Benchmark for Ni2V2O7 (P21/c)

### Volume
| source | value | notes |
|---|---|---|
| r2SCAN | 11.17 Å³/atom | calculated |
| r²SCAN+rVV10 | 11.03 Å³/atom | calculated |
| r²SCAN+U | 11.36 Å³/atom | calculated |
| lab | 11.33 Å³/atom | diffraction |